Computed values

ordered CdTe0.75Se0.25 (space group Pmm2, No. 25) by DFT (r2SCAN) → electron-phonon contribution to the band gap temperature coefficient at room temperature (fixed lattice) -0.31 meV/K, zero-point vibrational correction to the bandgap without lattice expansion -38 meV, fixed-lattice el-ph ΔE_g(300 K) including ZPR -115 meV
epsilon-InSe by DFT (r2SCAN) → electron-phonon contribution to the band gap temperature coefficient at room temperature (fixed lattice) -0.33 meV/K, zero-point vibrational correction to the bandgap without lattice expansion -45 meV, fixed-lattice el-ph ΔE_g(300 K) including ZPR -123 meV
tetragonal LaVO4 (space group I41/amd, No. 141) by DFT (r2SCAN) → electron-phonon contribution to the band gap temperature coefficient at room temperature (fixed lattice) -0.58 meV/K, zero-point vibrational correction to the bandgap without lattice expansion -434 meV, fixed-lattice el-ph ΔE_g(300 K) including ZPR -533 meV
chalcopyrite In0.5Al0.5As by DFT (r2SCAN) → lattice dilation term of the bandgap temperature coefficient at room temperature -0.08 meV/K, lattice expansion contribution to the zero-point renormalization of the band gap -26 meV, band gap shift at room temperature due to zero-point and thermal lattice expansion -35 meV
monoclinic As2Se3 (space group P21/c) by DFT (r2SCAN) → electron-phonon contribution to the band gap temperature coefficient at room temperature (fixed lattice) -0.74 meV/K, zero-point vibrational correction to the bandgap without lattice expansion -93 meV, fixed-lattice el-ph ΔE_g(300 K) including ZPR -260 meV
LaSnSbO6 (space group P312) by DFT (r2SCAN) → slope of E_g(T) at room temperature -1.15 meV/K, zero-point motion correction to the bandgap -607 meV, ΔE_g at room temperature relative to the static-lattice gap -812 meV, band gap shift ΔE_g at room temperature relative to 0 K -205 meV, mean ε_∞ 3.70
zinc-blende BeSe (space group F-43m) by DFT (r2SCAN) → slope of E_g(T) at room temperature -0.29 meV/K, zero-point motion correction to the bandgap -136 meV, ΔE_g at room temperature relative to the static-lattice gap -182 meV, band gap shift ΔE_g at room temperature relative to 0 K -46 meV, mean ε_∞ 5.60; vs measured: electronic permittivity = 6.1
CuAl3As2Se2 (space group P-4m2, No. 115) by DFT (r2SCAN) → electron-phonon contribution to the band gap temperature coefficient at room temperature (fixed lattice) -0.27 meV/K, zero-point vibrational correction to the bandgap without lattice expansion -68 meV, fixed-lattice el-ph ΔE_g(300 K) including ZPR -118 meV